First-principles data

Q: What does DFT (PBEsol) give for a 2D sheet of Re1 S4 Ti1 (+0.75% biaxial strain in its plane)?
A: The WF is 5.84 eV.

Q: What does DFT (PBE) give for orthorhombic Ag1 Co1 (Pmmn)?
A: The density ρ is 9.467 g/cm³ and the avg. NN distance r_NN is 2.649 angstrom.

Experiment gives Sn3 Ti5 (P63/mcm) a volume of 19.13 Å³/atom (diffraction).
Q: What does DFT (PBEsol) give for hexagonal Sn3 Ti5 (P6₃/mcm)?
A: The cell volume per atom is 18.5 Å3/atom.

Q: What does DFT (PBE) give for Ru2CoPtSi8 (R3m) (remark: doubtful: it includes the strain energy of another functional's geometry)?
A: The ΔH_f is -0.35 eV/atom.

Q: What does DFT (PBEsol) give for hcp copper (+2% biaxial strain in the (0001) plane, other dimensions held)?
A: The lowest optical-branch frequency at the BZ center (negative for an imaginary mode) is 110.0 1/cm.

Task: estimate the PBEsol+U result for cubic Cr1 O3 Pb1 (Pm3̄m) (remark: not the ground state).
Answer: net magnetic moment μ 0.40 Bohr magnetons per atom

Q: What does PBE+D3(BJ) give for trigonal Ag2 Ga2 S1 Se3 (P3m1)?
A: The cell volume per atom is 22.2 Å3/atom.

Task: estimate the HSEsol result for tetragonal TiSiO₄ (titanium orthosilicate) (P4̄2₁m).
Answer: computed band gap 3.24 eV

Task: estimate the Tersoff (force field) result for Ge7Si (P3m1) (-1% biaxial strain in the (0001) plane).
Answer: cell volume per atom 21.9 Å3/atom

Q: What does DFT (PBEsol) give for monoclinic Co2 Ni1 Pt1 (C2/m) (+3.6% biaxial strain in the (001) plane, other dimensions held)?
A: The avg. NN distance r_NN is 2.524 angstrom, the distance from cobalt to the closest atom in its first coordination shell is 2.482 angstrom and the distance from Co to its farthest first-shell neighbor is 2.686 angstrom.

In the lab, unstrained NaH2AlCO5 (Imma) shows a volume of 9.84 Å³/atom (diffraction).
Q: What does PET-OMat-S (machine-learned potential) give for orthorhombic NaH₂AlCO₅ (Imma) (-1% uniaxial strain along [001])?
A: The cell volume per atom is 10.1 Å3/atom.

Task: estimate the DFT (PBEsol) result for tetragonal Li1 P1 Se4 Zn1 (I4̄) (remark: without LO-TO splitting).
Answer: highest optical phonon frequency at Γ 428 1/cm